Calculated properties

MgSi4C4O [R3m]
functional: r²SCAN+rVV10
modulus of rigidity: 173 GPa
modulus of elasticity: 406 GPa

monoclinic Cs$_6$Ag$_3$Ta$_2$SbTe$_{12}$ [Cc]
functional: r²SCAN+rVV10
net spin moment: 0.00 μ_B/atom

NaSr3SbO6 [R-3c], (11-20) surface
functional: DFT-r2SCAN
VBM depth below vacuum: 3.94 eV

orthorhombic stannous selenide (SnSe) [Cmcm]
functional: HSE06+D3
calculated minimum direct energy gap: 0.56 eV
calculated band gap with SOC: 0.21 eV
crystal density: 6.60 g/cc
formation energy with respect to competing phases: 12 meV atom⁻¹
expt.: SnSe (Pnma): band gap = 0.9 eV (approximate), density = 6.18 g/cm³ (theoretical (fully dense) density); SnSe (orthorhombic, Pnma): smallest direct gap = 1.2 eV (300 K)

orthorhombic Mg$_{10}$Mn$_3$O$_{16}$ [Pmmm]
functional: r²SCAN+U
crystal density: 3.80 g/cc
formation energy with respect to competing phases: 24 meV atom⁻¹

monoclinic hafnium pyroarsenate (HfAs$_2$O$_7$) [C2]
functional: an optimally tuned hybrid with spin-orbit coupling
calculated bandgap energy: 7.42 eV

triclinic PtAl$_7$F$_{24}$ [P-1]
functional: r²SCAN0
crystal density: 3.80 g/cc
formation energy with respect to competing phases: 41 meV atom⁻¹

monoclinic HgBe$_2$Te$_3$ [Cc]
functional: r²SCAN+rVV10
crystal density: 6.44 g/cc
formation energy with respect to competing phases: 25 meV atom⁻¹
cohesive energy E$_c$: 3.01 eV per atom

tetragonal CdZn$_3$Te$_4$ [I-42m]
functional: DFT-r2SCAN
modulus of rigidity: 22 GPa
modulus of elasticity: 56 GPa

hexagonal Pd$_{12}$Cu$_3$Sn$_4$ [P6$_3$/m]
functional: DFT-r2SCAN
formation enthalpy: -0.38 eV per atom

tetragonal SrCu$_2$O$_4$ [P4/mnc]
functional: r²SCAN+U
modulus of rigidity: 29 GPa
modulus of elasticity: 76 GPa

(0001) trigonal Ag$_2$Hg$_2$PdF$_{18}$ surface [P-3]
functional: HSE06, as a correction to r²SCAN+rVV10
ionization potential from the HSE06 hybrid functional: 11.52 eV
HSE06 electron affinity: 8.75 eV

MgHgCd2Se4 [I-42m]
functional: r²SCAN+rVV10
net spin moment: 0.00 μ_B/atom

monoclinic Na$_2$BeSiSe$_4$ [C2]
functional: DFT-r2SCAN
volume: 23.3 A^3/atom

Li2CuP [F-43m]
functional: DFT-HSE06
net spin moment: 0.00 μ_B/atom

monoclinic Zn$_{24}$S$_{23}$ [Pm], point defect $\mathrm{v_{Zn}}^{×}$, Zn-rich conditions
functional: DFT (LDA)
defect formation energy: 0.71 eV

rhombohedral potassium dithorium phosphate (KTh$_2$(PO$_4$)$_3$) [R-3c]
functional: DFT-r2SCAN
modulus of rigidity: 29 GPa
modulus of elasticity: 78 GPa

tetragonal tellurium(IV) oxide (TeO$_2$) [P4$_2$/mbc]
functional: r²SCAN+rVV10
volume: 16.0 A^3/atom
expt.: TeO2 (P41212): volume = 14.66 Å³/atom (diffraction)

hexagonal TaNb$_2$AuC$_2$S [P-6m2]
functional: DFT-r2SCAN
volume: 14.1 A^3/atom

tetragonal Cd$_3$BeS$_4$ [I-42m]
functional: DFT-r2SCAN
calculated bandgap energy: 2.15 eV

Cs2Ba4CuZn4Ge4Si25 [P1]
functional: DFT-r2SCAN
crystal density: 4.09 g/cc
formation energy with respect to competing phases: 26 meV atom⁻¹
cohesive energy E$_c$: 3.99 eV per atom
D(E$_F$): 0.18 per eV per atom

monoclinic Sr$_7$Ag$_7$CuCd(AsO$_4$)$_8$ [Cm]
functional: r²SCANh
calculated band gap with SOC: 1.79 eV
crystal density: 5.41 g/cc
formation energy with respect to competing phases: 49 meV atom⁻¹

hexagonal PdAu$_3$Re$_4$N$_8$ [P6$_3$/mmc], rich: N
functional: DFT-r2SCAN
γ (most stable face and termination, N-rich limit): 1.33 J m⁻²

Er4Mg7Ge6 [C2/m], (001) surface
functional: DFT-r2SCAN
electron work function: 3.18 eV

tetragonal SrAg$_2$O$_4$ [P4$_2$/mmc]
functional: DFT-r2SCAN
net spin moment: 0.00 μ_B/atom

(0001) hexagonal Hg$_4$Hf$_5$N$_4$ surface [P-6m2]
functional: DFT-r2SCAN
remark: on (0001), next to Hg
activation barrier E$_a$ for dissociative adsorption of H$_2$(g) calculated with the r2SCAN functional: 1.81 eV
dissociative chemisorption energy of H$_2$ with fragments on neighbouring sites at the r²SCAN level: 1.35 eV
r2SCAN saddle-point energy for H$_2$ dissociation: 1.81 eV

orthorhombic Ca$_3$Sc$_3$AlSi$_2$ [Fmmm]
functional: DFT-r2SCAN
modulus of rigidity: 32 GPa
modulus of elasticity: 79 GPa

ThNiIrGa2 [P4/nmm]
functional: DFT-r2SCAN
volume: 17.5 A^3/atom

trigonal Ni$_3$CoTe$_8$ [P-3m1]
functional: DFT-r2SCAN
modulus of rigidity: 18 GPa
modulus of elasticity: 46 GPa

monoclinic LuMo(PO$_4$)$_3$ [P2$_1$/c]
functional: DFT-r2SCAN
K$_0$: 50 GPa

Ga2Si2O7 [P-1], no spin
functional: DFT-HSE06
calculated minimum direct energy gap: 6.01 eV
crystal density: 4.19 g/cc

cubic Ba$_2$GaTaO$_6$ [Fm-3m]
functional: DFT-r2SCAN
electronic part of the relative permittivity at the r²SCAN level: 4.49